First-principles data

InGa₄PSb₄ (R3m) ((10-10) plane strained biaxially by +3%, remaining dimensions unchanged) was studied in GGA-PBEsol, where its density of electronic states g(E) within roughly 0.2 eV on either side of the Fermi level equals 0.083 states/eV per atom, its ΔE vs. the undeformed cell equals 17.95 meV/atom and its average in-plane stress (tensile positive) equals 3.271 GPa. Within DFT-LDA, 4H-ZnS (P63mc) is found to have a lattice parameter a of 3.748 Å, a c-axis length of 12.28 Å, a volumetric mass density of 4.335 g/cc, a mean distance to the closest neighbouring atom of 2.296 Å, a shortest Zn nearest-neighbour distance of 2.295 Å and a distance from zinc to the furthest atom in its first coordination sphere of 2.301 Å. Experiment gives ZnS (P63mc) a = 3.82, c = 12.48 Å (4H). Experiment gives ZnS (phase not stated) a density of 3980 kg/m³, or 3.98 g/cm³ (298 K). Hf₂ZrTaO₈ (C222) was studied in r²SCAN (remark: doubtful: it includes the strain energy of another functional's geometry), where its heat of formation equals -3.54 eV atom⁻¹. Within GGA-PBEsol, SnGeS₂ (P4/mmm) is found to have a lowest ω_opt(Γ) (< 0 if imaginary) of -138.6 1/cm. wurtzite cadmium sulfide (P6₃mc) was studied in TPSS, where its calculated energy gap equals 1.42 eV. In the lab, CdS (P63mc) shows a band gap of 2.42 eV (wurtzite, at Γ). Ti₃TaNb₄Ru₈ (P4mm) (at 4 GPa) was studied in PBE+SOC, where its density of electronic states g(E) within roughly 0.4 eV on either side of the Fermi level equals 0.769 states/eV per atom. Zr₃O (R-3c) was studied in GGA-PBE, where its heat of formation equals -1.42 eV atom⁻¹. Within r²SCAN+rVV10, rock-salt PbTe (Fm-3m) is found to have a volume of 34.2 Å^3/atom. In experiments on it, the volume is 33.73 Å³/atom (diffraction). TiSi₂O₆ (C2) was studied in GGA-PBE (remark: doubtful: it includes the strain energy of another functional's geometry), where its heat of formation equals -2.78 eV atom⁻¹. Ag₆O₂ClBr (P4/mmm) was studied in GGA-PBE (remark: doubtful), where its density of electronic states g(E) within roughly 0.2 eV on either side of the Fermi level equals 0.149 states/eV per atom. In₂GaSb₃ (Imm2) was studied in GGA-PBEsol (remark: without LO-TO splitting), where its maximum zone-center phonon frequency (no LO-TO splitting) equals 205 1/cm. beta-tin selenide was studied in rev-vdW-DF2, where its volume equals 26.8 Å^3/atom. Experimentally, SnSe (Fm-3m) has a volume of 27.27 Å³/atom (diffraction).